PBEsol on HSE06 bands + spin-orbit coupling run on Al1 Sb1, under biaxial strain of +3% in the (110) plane finished: electron mobility at 300 K (mean over directions) = 996.0 cm²/(V s), electron mobility at 300 K (in the strained plane, on average) = 1191 cm²/(V s), electron mobility at 300 K (normal to the strained plane) = 605.2 cm²/(V s), hole mobility at 300 K (mean over directions) = 943.6 cm²/(V s), hole mobility at 300 K (in the strained plane, on average) = 474.1 cm²/(V s), hole mobility at 300 K (normal to the strained plane) = 1883 cm²/(V s); vs lab value: unstrained Al1 Sb1 (F-43m): electron mobility 200 cm²/(V s) (295 K, Hall mobility), hole mobility 0.042 m²/(V s) (300 K, pure)
DFT (PBEsol) run on Si1 Ta1 V1 (P3m1) (remark: without LO-TO splitting) finished: highest zone-center phonon = 412 cm⁻¹
DFT-LDA run on Li2 Mg1 Tl1 (Fm-3m) (remark: without LO-TO splitting) finished: highest zone-center phonon = 333 cm⁻¹
PET-MAD-S 1.6 (machine-learned potential) run on CrB-type CaSi (Cmcm) finished: volume = 24 Å³ per atom; vs lab value: volume 24.22 Å³/atom (diffraction)
DFT (PBEsol) run on CaMoO4 (I41/a), on the lattice of SrMoO4 finished: calculated band gap = 3.5 eV; vs lab value: unstrained CaMoO4 (tetragonal scheelite, I41/a): band gap 3.79 eV (powder, UV-vis diffuse reflectance)
DFT-LDA run on L10 PdAu (remark: doubtful) finished: density of states within about 0.2 eV of the Fermi level = 0.685 states/eV per atom
PET-OMat-S+D3(BJ) (machine-learned potential) run on ThCr2Si2-type BaCu2S2, under biaxial strain of +2% in the (001) plane finished: energy relative to the unstrained cell = 5.873 meV/atom, mean in-plane stress, positive in tension = 2.124 GPa
PET-MAD-S 1.6 (machine-learned potential) run on C15 ZrV2 (Fd-3m) finished: longitudinal speed of sound in a polycrystal = 4.791 km/s, transverse speed of sound in a polycrystal = 2.163 km/s, elastic Debye temperature = 283.9 K; vs lab value: Debye temperature 219 K (Laves phase, calorimetric)
DFT (PBEsol) run on O2 Os1 (P42/mnm) finished: density = 11.69 g/cm³, mean distance to the nearest neighbour = 1.945 Å, lattice constant a = 4.455 Å, lattice constant c = 3.181 Å, mean distance from the Os site to its 6 nearest neighbours = 1.978 Å; vs lab value: density 11.37 g/cm³ (tetragonal, 294 K), a = 4.51, c = 3.19 Å (tetragonal)
PBE0 run on cassiterite (SnO2), biaxially strained by -3% in the (001) plane, cell otherwise fixed finished: calculated smallest direct gap = 4.180 eV; vs lab value: unstrained SnO2 (tetragonal, P42/mnm): band gap 3.6 eV
DFT (PBEsol) run on half-Heusler LiZnN, at a pressure of 10 GPa finished: lowest optical phonon at the zone centre (negative if imaginary) = 388.2 cm⁻¹, mean lattice thermal conductivity at 300 K = 22.81 W/(m K), mean lattice thermal conductivity at 300 K with a single isotope of each element = 29.54 W/(m K)
r2SCAN meta-GGA run on anti-La2O3-type Mg3Sb2, under biaxial strain of -3% in the (0001) plane finished: calculated smallest direct gap = 1.946 eV
DFT (PBEsol) run on chalcopyrite LiGaTe2 (I-42d) finished: shear modulus (Hill average) = 12.40 GPa, Young's modulus (Hill average) = 32.63 GPa, elastic constant C11 = 40.68 GPa, elastic constant C12 = 20.07 GPa, elastic constant C13 = 25.89 GPa
DFT (PBEsol) run on CsCl-type YIn finished: bulk modulus = 64 GPa
r2SCAN meta-GGA run on rock-salt YAs (Fm-3m), under biaxial strain of -4.5% in the (001) plane finished: volume = 23 Å³ per atom; vs lab value: unstrained YAs (Fm-3m): volume 24.21 Å³/atom (diffraction)
DFT (PBEsol) run on Ta2Si (I4/mcm) finished: resistivity from phonons at 300 K (in the basal plane) = 45.37 μΩ cm, resistivity from phonons at 300 K (along c) = 27.50 μΩ cm, electron-phonon coupling constant λ = 0.371, electrons' mean free path at 300 K = 5.264 nm; vs lab value: resistivity 124 μΩ cm (C16)
PET-OMAD-S (machine-learned potential) run on Mg1 Pb3 S4 (Pm-3m) finished: bulk modulus = 59 GPa
r2SCAN meta-GGA run on Al3 Ni1 Pt1 (P3m1) finished: volume = 15 Å³ per atom
r2SCAN meta-GGA run on WMo3 (P4/mmm) (remark: doubtful) finished: density of states within about 0.2 eV of the Fermi level = 0.452 states/eV per atom
DFT (PBEsol) run on B8 N7 P1 (P3m1) finished: mean lattice thermal conductivity at 300 K = 225.6 W/(m K), lattice thermal conductivity across the c axis at 300 K = 220.5 W/(m K), lattice thermal conductivity along the c axis at 300 K = 235.7 W/(m K), mean lattice thermal conductivity at 300 K with a single isotope of each element = 266.1 W/(m K)
DFT (PBEsol) run on NaNCO (R3m), at 7.5 GPa finished: volume = 12 Å³ per atom; vs lab value: NaNCO (R3m) at ambient pressure: volume 13.93 Å³/atom (diffraction)
DFT (PBEsol) run on rhombohedral Al4C3, at a pressure of 16 GPa finished: change in volume = -7.920 %
HSE06@PBE run on B1 N1 (F-43m), biaxially strained by +2% in the (001) plane, cell otherwise fixed finished: calculated band gap = 5.5 eV; vs lab value: unstrained B1 N1 (cubic, F-43m): band gap 6.0 eV
SevenNet-l3i5 (machine-learned potential) run on GaAuPdSn (P3m1) finished: lowest optical phonon at the zone centre (negative if imaginary) = 59.45 cm⁻¹